compound  space group  method  calculated Eg [eV]  measured
HfGe  P63/mmc  HSE06 hybrid DFT  0.0  HfGe (Pnma): band gap 0 eV (metallic, no gap)